Computed values

Ba$_3$Mg$_3$Sb$_2$AsH$_3$ (R3, no. 146) was studied in HISS, where its computed E$_g$ equals 2.59 eV.
TaRh (P4/mmm, no. 123) was studied in SG4, where its near-Fermi-level density of states (DOS, window half-width ≈ 0.2 eV) equals 0.742 states/eV per atom, its average Fermi velocity equals 6.249 10⁵ m/s, its isotropically averaged Drude plasma energy equals 7.459 eV, its intraband plasma frequency ω$_p$ (E ∥ ab) equals 7.388 eV, its c-axis Drude plasma frequency equals 7.598 eV and its direction-averaged ρλ equals 6.182 10⁻¹⁶ Ω m².
Within LDA, Ni$_2$In$_3$ (P$\bar{3}$m1, no. 164) (remark: doubtful: it includes the strain energy of another functional's geometry) is found to have an E$_f$ of -0.23 eV per atom. In experiments on Ni2In3 (P-3m1), the formation enthalpy is -103.6 kJ/mol (298.15 K, experimental value quoted from Schmid).
NaMoTl$_2$F$_6$ (Fm$\bar{3}$m, no. 225) was studied in HSE06, where its largest local spin magnetic moment μ$_{spin}$ equals 1.988 Bohr magnetons.
Cd$_2$HgSeTe$_2$ (Imm2, no. 44) was studied in LDA, where its E$_f$ equals -0.32 eV per atom.
Within LDA, SrSn$_5$ (P6/mmm, no. 191) is found to have a lowest zone-center optical phonon frequency (negative if imaginary) of 39.26 cm⁻¹.
Within HLE16, RbAgSe (P6$_3$/mmc, no. 194) is found to have an ε$_∞$ (isotropic average) of 4.275 and a directionally averaged long-wavelength refractive index of 2.067.
Sr$_2$CdPSb (Cmc2$_1$, no. 36) was studied in HSE06, where its density equals 4.805 g/cc, its average nearest-neighbor distance ⟨d$_{NN}$⟩ equals 2.872 Å, its unit-cell parameter a equals 4.510 Å, its lattice parameter b equals 16.86 Å, its c lattice constant equals 8.004 Å and its average of the 6 shortest interatomic distances from the P site equals 2.934 Å.
Within r2SCAN, Pb4STe3 (C2/m) (+1.5% uniaxial strain along [010]) is found to have a unit-cell parameter a of 14.88 Å, a lattice parameter b of 4.590 Å, a c lattice constant of 7.791 Å, a density of 7.871 g/cc, an average nearest-neighbor distance ⟨d$_{NN}$⟩ of 3.125 Å and a shortest Pb–neighbor distance in the first coordination shell of 3.041 Å.
TiNb$_2$B$_6$ (R$\bar{3}$m, no. 166) was studied in r2SCAN, where its E$_f$ equals -0.89 eV per atom.
Cu$_3$AgCl$_4$ (I$\bar{4}$2m, no. 121) ((001) biaxial strain, ε = +1.6%) was studied in r2SCAN+D4, where its average volume per atom equals 20.6 A^3/atom.
KHg2BSe2S2 (Pmn21) was studied in SevenNet-l3i5 (machine-learned potential), where its Voigt–Reuss–Hill shear modulus equals 10.64 GPa, its Young's modulus (Voigt–Reuss–Hill average) equals 29.14 GPa, its ν (Hill average) equals 0.370, its polycrystalline longitudinal sound velocity equals 3.038 km s⁻¹, its aggregate shear-wave velocity V$_S$ equals 1.381 km s⁻¹ and its Debye temperature from elastic constants equals 158.4 K.
Li$_2$Ta$_3$Nb$_3$O$_{16}$ (C2, no. 5) was studied in PBEsol, where its ε(0) equals 29.9.
Within PBEsol, Cd$_2$PtAg (P4/mmm, no. 123) is found to have an average volume per atom of 17.4 A^3/atom.
MgTi2Ir (Fm-3m) was studied in PET-OMAD-S (machine-learned potential), where its bulk modulus equals 150 GPa.
ordered Na$_{0.5}$K$_{0.5}$F (R$\bar{3}$m, no. 166) was studied in PBEsol+D3(BJ), where its average volume per atom equals 14.8 A^3/atom.
Cd$_2$HgS$_2$Te (Imm2, no. 44) ((010) biaxial strain, ε = +3%) was studied in LDA (remark: without LO-TO splitting), where its highest-frequency Γ mode without LO–TO splitting equals 271 cm⁻¹.
HgZn3Te4 (R3m) was studied in PBEsol, where its average volume per atom equals 29.5 A^3/atom.
Pd$_3$Zn (Pm$\bar{3}$m, no. 221) was studied in r2SCAN, where its lowest zone-center optical phonon frequency (negative if imaginary) equals 133.0 cm⁻¹.
Zn$_2$Sn$_2$Sb$_3$P (C2, no. 5) was studied in PET-OMAD-S (machine-learned potential), where its aggregate shear-wave velocity V$_S$ equals 2.023 km s⁻¹ and its Debye temperature from elastic constants equals 220.4 K.
Within LDA, Ca$_2$MnO$_3$ (P$\bar{3}$m1, no. 164) is found to have a largest local spin magnetic moment μ$_{spin}$ of 4.455 Bohr magnetons.
Within PET-OMat-S (machine-learned potential), MnAgZnIn (P4mm, no. 99) (uniaxially strained by -0.75% along [110]) (remark: doubtful: it relaxed to a cell whose proportions differ from the given one's by over 8%; without LO-TO splitting) is found to have a highest-frequency Γ mode without LO–TO splitting of 200 cm⁻¹.
Sc3Pd2Zn (P4/mmm) was studied in HSE06, where its computed E$_g$ equals 0.00 eV.
K$_2$PI$_5$ (I4mm, no. 107) was studied in LDA, where its hole effective mass m$_h$* harmonically averaged over directions equals 0.851 m0.